- B₂BaIr₂ in I4/mmm, tetragonal: r²SCAN+rVV10 calculated bandgap 0.00 eV
- BaBrF₅Pb₂ in P4/mmm, tetragonal: r²SCAN+rVV10 volume 18.5 Å^3/atom
- BeErSi in P6₃/mmc, hexagonal: DFT-r2SCAN volume 16.9 Å^3/atom
- GaNi₅Sb in P4/mmm, tetragonal: DFT-r2SCAN volume 12.9 Å^3/atom
- Br₆Cd₂Hg in C2/m, monoclinic: DFT-HSE06 calculated bandgap 3.15 eV
- PbI2 in P21/m: r²SCAN+rVV10 volume 40.5 Å^3/atom [observed: PbI2 (R-3m): volume 41.84 Å³/atom (diffraction)]
- AlIBr4 in C2/c: rev-vdW-DF2 magnetic moment per atom 0.00 μB/atom
- ZnNi(CN)₄ (zinc tetracyanonickelate) in Cccm, orthorhombic: DFT-r2SCAN heat of formation 0.19 eV per atom
- defect chalcopyrite Al₂HgTe₄: r²SCAN+rVV10 (remark: without LO-TO splitting) top zone-centre optical mode 332 cm⁻¹
- F₃NaPb in P6₃, hexagonal: DFT-r2SCAN bulk elastic modulus 27 GPa
- C₃PdSr in P6/mmm, hexagonal: DFT-r2SCAN volume 15.0 Å^3/atom
- ScO(OH) (scandium oxyhydroxide) in Cmc2₁, orthorhombic: r²SCAN+D4 volume 10.5 Å^3/atom
- CrSeBr (chromium selenide bromide) in P4₂/mmc, tetragonal: r²SCAN+rVV10 volume 22.9 Å^3/atom
- CsF₇Lu₂ in Cmmm, orthorhombic, gap: own, wavelength: 165, thickness: 500: r²SCAN with independent particles and r²SCAN's gap, where absorption reaches 1 per μm photon energy at which the absorption coefficient reaches 1 μm⁻¹ 7.24 eV
- FH₂LiSr in P4/mmm, tetragonal: DFT-r2SCAN maximum zone-center phonon frequency without the nonanalytic correction 1162 cm⁻¹, frequency of the most intense IR-active mode 620 cm⁻¹, ratio of strongest-line to total infrared intensity (I_max/I_tot) 49 %, IIR of the most intense line 3012 km/mol per formula unit, total integrated infrared absorption intensity per unit volume 110.82 km/mol per Å³
- O₄Rb₃Ta in Cm, monoclinic: DFT-r2SCAN heat of formation -2.35 eV per atom
- BrCl₅Rb₂ in R3̄m, rhombohedral: HSE06, on the structure from r²SCAN+rVV10 high-frequency dielectric constant (HSE06) 3.27
- YbHCl in P4/nmm: DFT-r2SCAN maximum zone-center phonon frequency without the nonanalytic correction 1049 cm⁻¹, frequency of the most intense IR-active mode 868 cm⁻¹, ratio of strongest-line to total infrared intensity (I_max/I_tot) 63 %, IIR of the most intense line 1334 km/mol per formula unit, total integrated infrared absorption intensity per unit volume 43.41 km/mol per Å³
- Y3Th12P16 in Im-3m: DFT-r2SCAN energy relative to the most stable decomposition products 47 meV/atom, N(EF) 0.35 per eV per atom
- H₆Rb₃Rh in Fm3̄m, cubic: DFT-HSE06 calculated Eg^dir 4.56 eV
- InNa₂O₆Re in P2₁/c, monoclinic: DFT-r2SCAN calculated bandgap 2.62 eV
- BaGe₇P₁₂ in R3̄, rhombohedral: DFT-r2SCAN heat of formation -0.22 eV per atom
- CNOF5 in P1: rev-vdW-DF2 magnetic moment per atom 0.00 μB/atom
- Cu₂HfZn in Fm3̄m, cubic: DFT-r2SCAN volume 14.3 Å^3/atom